Calculated properties

r2SCAN predicts that A15 SnNb3 (Pm-3n, No. 223) (ε_biax = -3% in the (110) plane) has a strain energy per atom of 20.41 meV per atom and a half-trace of the in-plane stress tensor (compression negative) of -7.721 GPa.

PBEsol gives IrNi7 (P4/mmm, No. 123) (remark: doubtful: the cell is unstable against strain in DFT) a single-crystal elastic constant C11 of 440.4 GPa, a single-crystal elastic constant C12 of 36.48 GPa, a single-crystal elastic constant C13 of 202.6 GPa, a single-crystal elastic constant C33 of 355.3 GPa and a single-crystal elastic constant C44 of 140.6 GPa.

HSE06 gives LuYC3N6 (R3, No. 146) a theoretical energy gap of 4.90 eV.

HSE06 predicts that HfLi4S4 (I-42m, No. 121) has a theoretical energy gap of 4.20 eV.

HSE06 gives ZnCu2CrN (P4/mmm, No. 123) (biaxially strained by -4.5% in the (001) plane, cell otherwise fixed) a total magnetic moment per atom of 0.62 μ_B/atom.

PBEsol+DMFT gives Pd8TeSe (C2) (+2% biaxial strain in the (001) plane) a maximum long-time d-shell magnetic moment in the paramagnetic phase of 0.041 μ_B, a largest unscreened (instantaneous) d-shell local moment of 0.705 μ_B and a QP mass enhancement of 1.082.

PBEsol gives okayamalite (Ca2B2SiO7) (+2% strain along [100], no Poisson relaxation) a conduction-band effective mass of 0.55 mₑ.

PBEsol predicts that Re2Y2CSi2 (C2/m, No. 12) has a V/N of 16.7 A^3/atom.

r2SCAN predicts that pyrochlore Sc2Si2O7 (Fd-3m, No. 227) has a cell length a of 9.301 Å, a D_calc of 4.261 g/cm^3 and a mean nearest-neighbour distance of 1.845 Å. When it is measured, a = 9.287 Å (powder, X-ray diffraction) and the density is 4.28 g/cm³ (pyrochlore).

HSE06+D3 gives ScSiTe3 (P-31m, No. 162) a cell length a of 6.992 Å, a lattice constant c of 7.299 Å, a D_calc of 4.899 g/cm^3 and a mean nearest-neighbour distance of 2.551 Å.

PET-OMat-S (machine-learned potential) gives Ag2LuMg (P4/mmm, No. 123) (remark: without LO-TO splitting) a maximum zone-center phonon frequency (no LO-TO splitting) of 200 cm⁻¹.

PBEsol gives ZnCu2GeTe4 (I-42m, No. 121) (ε_biax = +0.5% in the (110) plane) a strain energy per atom of 0.243 meV per atom and a half-trace of the in-plane stress tensor (compression negative) of 0.503 GPa.